We ran PBE+D4 on a nanosheet of GaS (gallium(II) sulfide) [R-3m] (3-layer) and found that its electron affinity is 4.0 eV.
We ran HSE06 hybrid DFT on the CuPt-ordered InGaAs2(11-20) surface [R3m] (8.3 Å slab) and found that its electron affinity is 3.6 eV.
We ran r2SCAN meta-GGA on the hexagonal lanthanum chloride(0001) surface (6.6 Å slab) and found that its electron affinity is 3.1 eV.
When a (10-10) film of InSb (about 12 Å thick, with P for the outermost Sb) is calculated with PBE+D3, the electron affinity is 4.5 eV.
We ran DFT (PBEsol) on the ZrTiS4(010) surface [P2_1/m] (3.7 Å slab) and found that its electron affinity is 5.0 eV.
We ran DFT (PBEsol) on the KAgTe(100) surface [P4/nmm] (9.4 Å slab) and found that its electron affinity is 2.6 eV.
When a nanosheet of CdZnCl4 [C2/m] (layer count 1) is calculated with PBE+D3, the electron affinity is 3.8 eV.
We ran DFT (PBEsol) on the titanium dioxide-II(001) surface [Pbcn] (9.8 Å slab) and found that its electron affinity is 4.4 eV. In the lab, TiO2 (phase not stated) shows an electron affinity of 4.2 eV (approximate, solar cell photoanode).
When a (11-20) film of KO3Br (about 12 Å thick, with Se for the outermost O) is calculated with PBEsol+D3, the electron affinity is 3.4 eV.
We ran SCAN on the (10-10) surface of Sc2InN3 [P-3m1] (8.4 Å film) and found that its electron affinity is 3.4 eV.
We ran DFT-LDA on the Sc2AlN3(100) surface [C2/m] (13.8 Å slab) and found that its electron affinity is 3.9 eV.
We ran r2SCAN meta-GGA on a sheet of Hf3S5Se and found that its electron affinity is 5.0 eV.
When the ScAlN2(110) surface [P4/mmm] (10.7 Å slab) is calculated with DFT (PBEsol), the electron affinity is 2.4 eV.
When a nanosheet of InB2N3 [R-3c] (2-layer) is calculated with DFT-LDA, the electron affinity is 3.5 eV.
We ran DFT (PBEsol) on the (11-20) surface of Al2AsSb [R3m] (10.6 Å film) and found that its electron affinity is 4.5 eV.
We ran HSE06@PBE on a (010)-oriented surface of BiSeCl (bismuth selenochloride) [Pnma] (4.2 Å slab) and found that its electron affinity is 3.2 eV.
We ran DFT-LDA on the HfSiC2(11-20) surface [P6_3mc] (8.3 Å slab) and found that its electron affinity is 2.9 eV.
We ran PBE+D3(BJ) on the monoclinic gallium oxide(100) surface (6.0 Å slab) and found that its electron affinity is 4.9 eV. When the (100) surface of Ga2O3 (C2/m) is measured, the electron affinity is 4 eV (single crystal, (100) face, photoemission spectroscopy).
We ran rev-vdW-DF2 on a nanosheet of GeSb2Se4 [R3m] (layer count 1) (remark: doubtful) and found that its electron affinity is 5.7 eV.
We ran HSE06@PBE on the Si3C2Ge(100) surface [C2] (5.0 Å slab) and found that its electron affinity is 3.9 eV.
When the Tl2CdSnTe4(100) surface [I-42m] (13.0 Å slab) is calculated with PBE0@PBE, the electron affinity is 4.1 eV.
We ran SCAN on the (001) surface of rock-salt NaF [Fm-3m] (13.9 Å film) and found that its electron affinity is 0.6 eV.
When a nanosheet of HgGeBr3Cl3 is calculated with DFT-LDA (remark: doubtful), the electron affinity is 5.4 eV.
We ran HSE06@PBE on the TaNbO5(010) surface [P2_1/m] (3.8 Å slab) and found that its electron affinity is 3.3 eV.